First-principles data

r2SCAN+rVV10 run on Al1 Na1 O2 (space group #122) finished: volume = 12 Å³ per atom
DFT-r2SCAN run on Ba2As (space group I41/amd) finished: volume = 51 Å³ per atom [measured: Ba2As (I4/mmm): volume 38.07 Å³/atom (diffraction)]
r2SCAN+U run on Ca4 Fe8 Mg1 O17 (space group #5) finished: volume = 12 Å³ per atom
r2SCAN+rVV10 run on Sc2SiSe5 (space group C2/m) finished: volume = 25 Å³ per atom
DFT-r2SCAN run on Cu1 F2 Hf1 (space group #123) finished: volume = 15 Å³ per atom
r2SCAN+rVV10 run on 2H-SnS2 (space group #164) finished: volume = 23 Å³ per atom
r2SCAN+rVV10 run on Ag4ZnS3 (space group P21) finished: volume = 19 Å³ per atom
r2SCAN+U run on Cs8 Cu6 F30 Mn1 (space group #225) finished: volume = 38 Å³ per atom
DFT-r2SCAN run on Mg1 N4 Nb2 (space group #12) finished: volume = 12 Å³ per atom
r2SCAN+rVV10 run on In1 Rb1 Te2 (space group #15) finished: volume = 41 Å³ per atom
DFT-r2SCAN run on Ge1 Nb2 O6 (space group #9), NM calculation finished: volume = 13 Å³ per atom
DFT-r2SCAN run on B2 Y3 (space group #51) finished: volume = 21 Å³ per atom
DFT-r2SCAN run on C1 Co5 Ni4 (space group #71) finished: volume = 10 Å³ per atom
r2SCAN+rVV10 run on MgZrSe3 (space group R3c) finished: volume = 24 Å³ per atom
DFT-r2SCAN run on In5 O4 Sc1 (space group #129) finished: volume = 20 Å³ per atom
r2SCAN+U run on Mn1 Nb1 O4 (space group #109) finished: volume = 11 Å³ per atom
r2SCAN+rVV10 run on Bi1 In1 Ti3 (space group #129) finished: volume = 21 Å³ per atom
DFT-r2SCAN run on Ir1 O5 Y2 (space group #19) finished: volume = 12 Å³ per atom
DFT-r2SCAN run on Ga1 La1 O6 W1 (space group #14) finished: volume = 14 Å³ per atom
DFT-r2SCAN run on Hf1 Nb1 Si2 (space group #59) finished: volume = 16 Å³ per atom
DFT-r2SCAN run on Co1 La1 Mn1 Si2 (space group #129) finished: volume = 17 Å³ per atom
DFT-r2SCAN run on Au1 Ba6 Ge2 Hf2 O18 Sc1 (space group #139) finished: volume = 13 Å³ per atom
DFT-r2SCAN run on Al1 Ca3 Sb4 Sc1 (space group #161) finished: volume = 29 Å³ per atom
r2SCAN+U run on Fe1 O4 Zr1 (space group #14) finished: volume = 11 Å³ per atom
DFT-r2SCAN run on Au1 Ca1 Ga1 O4 (space group #15) finished: volume = 12 Å³ per atom
DFT-r2SCAN run on O1 S1 Te1 (space group #2) finished: volume = 22 Å³ per atom
r2SCAN+rVV10 run on Mg3 Se1 Te2 (space group #9) finished: volume = 31 Å³ per atom
r2SCAN+U run on YAl(BO3)2 (space group R-3) finished: volume = 10 Å³ per atom
DFT-r2SCAN run on Al5 Mn8 V11 (space group #12) finished: volume = 14 Å³ per atom
r2SCAN+rVV10 run on Ag1 Ra1 Sb1 (space group #194) finished: volume = 33 Å³ per atom
r2SCAN+rVV10 run on C1 O6 Zr2 (space group #14) finished: volume = 11 Å³ per atom
r2SCAN+rVV10 run on Bi2 Nb1 Sb1 (space group #2) finished: volume = 29 Å³ per atom